* Ga$_{2}$Al$_{2}$N$_{3}$P (P3m1, no. 156), biaxially strained by +1.6% in the (0001) plane: HSE12s (remark: without LO-TO splitting) highest optical phonon frequency at Γ 771 cm⁻¹
* Rb$_{2}$GeCl$_{2}$Br$_{4}$ (C2/m, no. 12): PET-MAD-S 1.6+D3(BJ) (machine-learned potential) (remark: doubtful; without LO-TO splitting) highest optical phonon frequency at Γ 286 cm⁻¹
* SrBi2O6 (P-31m): DFT-PBEsol (remark: without LO-TO splitting) highest optical phonon frequency at Γ 559 cm⁻¹
* Hg$_{4}$SSe$_{2}$Te (P3m1, no. 156): PET-OMat-S (machine-learned potential) (remark: without LO-TO splitting) highest optical phonon frequency at Γ 231 cm⁻¹
* ZrNbTi$_{2}$Si$_{4}$ (Pm, no. 6): PET-OMAD-S (machine-learned potential) (remark: without LO-TO splitting) highest optical phonon frequency at Γ 436 cm⁻¹
* 3R-tungsten disulphide (R3m, no. 160), -1.6% strain applied along the [1-100] axis: HSE06+D3 (remark: without LO-TO splitting) highest optical phonon frequency at Γ 460 cm⁻¹ [measured: WS2 (P63/mmc): highest zone-centre phonon = 438 cm⁻¹ (at 300 K, by infrared reflectance, on a pressed pellet)]
* In$_{4}$GaAs$_{5}$ (Imm2, no. 44), -2% strain applied along the [100] axis: DFT-PBEsol (remark: without LO-TO splitting) highest optical phonon frequency at Γ 245 cm⁻¹ [measured: unstrained In0.8Ga0.2As (alloy, F-43m): highest zone-centre phonon = 250 cm⁻¹ (far-infrared reflectivity)]
* BaSrSnGe (Amm2, no. 38): DFT-HSE06 (remark: without LO-TO splitting) highest optical phonon frequency at Γ 173 cm⁻¹
* NaCdAs (F-43m): DFT-PBEsol (remark: doubtful; without LO-TO splitting) highest optical phonon frequency at Γ 209 cm⁻¹
* cubic titanium monocarbide, -1% strain applied along the [111] axis: DFT-HSE06 (remark: without LO-TO splitting) highest optical phonon frequency at Γ 536 cm⁻¹
* LiGaSSe (I2$_{1}$2$_{1}$2$_{1}$, no. 24), -3% equibiaxial strain in (010), other strain components zero: DFT-HSE06 (remark: without LO-TO splitting) highest optical phonon frequency at Γ 414 cm⁻¹
* Ba$_{2}$TiSnO$_{6}$ (Fm-3m, no. 225): DFT-r2SCAN (remark: without LO-TO splitting) highest optical phonon frequency at Γ 755 cm⁻¹
* Nb$_{2}$PtPd (I4/mmm, no. 139): DFT-PBEsol (remark: without LO-TO splitting) highest optical phonon frequency at Γ 248 cm⁻¹
* LaAgO$_{2}$ (P6$_{3}$/mmc, no. 194): r2SCAN+D3(BJ)-ATM (remark: without LO-TO splitting) highest optical phonon frequency at Γ 627 cm⁻¹
* In$_{4}$GeBi$_{2}$S (I-42m, no. 121), with the lattice vectors of In$_{4}$GeSb$_{2}$S: DFT-PBEsol (remark: without LO-TO splitting) highest optical phonon frequency at Γ 221 cm⁻¹
* L12 Pt$_{3}$Pb: HISS (remark: without LO-TO splitting) highest optical phonon frequency at Γ 161 cm⁻¹